Simulation summary

According to EAM (force field), intermetallic TiWMoAl in F-43m (remark: without LO-TO splitting) has a top optical phonon of 282 cm⁻¹. According to PBE, halite (NaCl) (remark: without LO-TO splitting) has a top optical phonon of 152 cm⁻¹. When NaCl (Fm-3m) is measured, the highest zone-centre phonon is 164 cm⁻¹ (film, far-infrared transmission). According to PBE, hexagonal CdTe (remark: without LO-TO splitting) has a top optical phonon of 135 cm⁻¹. As measured, CdTe (F-43m) has a highest zone-centre phonon of 141 cm⁻¹ (Raman scattering). According to LDA, Mg2CdWSe6 (magnesium cadmium tungsten selenide) in Imm2 (remark: without LO-TO splitting) has a top optical phonon of 302 cm⁻¹. At the PET-OMat-S (machine-learned potential) level, Nb6C5N in C2/m (remark: without LO-TO splitting) shows a top optical phonon of 633 cm⁻¹. According to PET-OMAD-S (machine-learned potential), tetragonal HfO2 (+2.25% equibiaxial strain in (001), other strain components zero) (remark: without LO-TO splitting) has a top optical phonon of 619 cm⁻¹. Measurements on unstrained HfO2 (P21/c) find a highest zone-centre phonon of 773 cm⁻¹ (Raman scattering). At the PBE+D3(BJ) level, InGaSe2 (indium gallium selenide) in R3m (remark: without LO-TO splitting) shows a top optical phonon of 263 cm⁻¹. According to PET-OMAD-S (machine-learned potential), intermetallic RuCuAl4 in P4/mmm (remark: without LO-TO splitting) has a top optical phonon of 392 cm⁻¹. At the PET-OMat-S (machine-learned potential) level, SrTiO2Se in Pmm2 (2.5 GPa) (remark: without LO-TO splitting) shows a top optical phonon of 758 cm⁻¹. At the PBE level, NaCl-type LiH (uniaxially strained by +3% along [110], zero transverse strain) (remark: without LO-TO splitting) shows a top optical phonon of 609 cm⁻¹. Experiment gives unstrained LiH (Fm-3m) a highest zone-centre phonon of 592.4 cm⁻¹. At the rev-vdW-DF2 level, B20 CoGe in P213 (remark: without LO-TO splitting) shows a top optical phonon of 289 cm⁻¹. According to PBE, 2H-AgGaO2 (remark: without LO-TO splitting) has a top optical phonon of 652 cm⁻¹. Experimentally, AgGaO2 (3-layer polytype, R-3m) has a highest zone-centre phonon of 674 cm⁻¹ (powder, Raman). According to PET-OMAD-S (machine-learned potential), Ga5PSb4 in R3m (remark: without LO-TO splitting) has a top optical phonon of 335 cm⁻¹. At the rVV10 level, TiS2 (titanium sulfide) in P63/mmc ([0001] axis strained uniaxially by -1%) (remark: without LO-TO splitting) shows a top optical phonon of 371 cm⁻¹. According to PET-OMat-S (machine-learned potential), LiScCoH5 (lithium scandium cobalt hydride) in P4/nmm (biaxial ε∥ = +3%, (001) plane) (remark: without LO-TO splitting) has a top optical phonon of 1736 cm⁻¹. According to MACE-MPA-0 (machine-learned potential), a two-dimensional structure of MoTe2 (molybdenum telluride) (remark: without LO-TO splitting) has a top optical phonon of 269 cm⁻¹. At the MACE-MPA-0 (machine-learned potential) level, intermetallic LiZr2NiIn in Cmmm (remark: without LO-TO splitting) shows a top optical phonon of 414 cm⁻¹. At the PBE level, wurtzite-derived MgGeN2 (biaxial ε∥ = -2.25%, (001) plane) (remark: without LO-TO splitting) shows a top optical phonon of 763 cm⁻¹. At the MACE-MPA-0 (machine-learned potential) level, CsPbIClBr in Pmmm (remark: without LO-TO splitting) shows a top optical phonon of 91 cm⁻¹. According to PBE, gamma-MoC in P-6m2 (remark: without LO-TO splitting) has a top optical phonon of 596 cm⁻¹. At the PW91 level, Sn3Ge (tin germanide) in P-4m2 (remark: without LO-TO splitting) shows a top optical phonon of 197 cm⁻¹. According to SevenNet-0 (machine-learned potential), MnCoAs4 (manganese cobalt arsenide) in P2/m (remark: without LO-TO splitting) has a top optical phonon of 273 cm⁻¹. According to PBE, HgZn3S4 (mercury zinc sulfide) in P3m1 (biaxial ε∥ = +0.75%, (0001) plane) (remark: without LO-TO splitting) has a top optical phonon of 318 cm⁻¹. At the PBE+D3(BJ) level, 1T-SnSe2 in P-3m1 (-3% uniaxial strain along [1-100]) (remark: without LO-TO splitting) shows a top optical phonon of 247 cm⁻¹. According to PBEsol, ScInAlN3 (scandium indium aluminum nitride) in P3m1 (+1% equibiaxial strain in (0001), other strain components zero) (remark: without LO-TO splitting) has a top optical phonon of 646 cm⁻¹. According to MACE-MPA-0 (machine-learned potential), CdMg4S5 in R3m (remark: without LO-TO splitting) has a top optical phonon of 393 cm⁻¹. According to PBEsol, Al2NP in R3m (biaxial ε∥ = -1.2%, (0001) plane) (remark: without LO-TO splitting) has a top optical phonon of 642 cm⁻¹. According to PET-OMat-S (machine-learned potential), BaSrIn4As4 (barium strontium indium arsenide) in P-3m1 (remark: without LO-TO splitting) has a top optical phonon of 192 cm⁻¹. At the LDA level, a two-dimensional structure of KI (potassium iodide) (at the lattice parameters of TlI) (remark: without LO-TO splitting) shows a top optical phonon of 130 cm⁻¹. According to PBEsol, intermetallic RuPdZnPb in P4mm (remark: without LO-TO splitting) has a top optical phonon of 186 cm⁻¹. According to PBEsol, ScInN2 in P3m1 (-0.75% biaxial strain in the (0001) plane) (remark: without LO-TO splitting) has a top optical phonon of 568 cm⁻¹. At the PET-OMat-S (machine-learned potential) level, La2TiGaO6 (lanthanum titanium gallium oxide) in P4/mmm (remark: without LO-TO splitting) shows a top optical phonon of 652 cm⁻¹.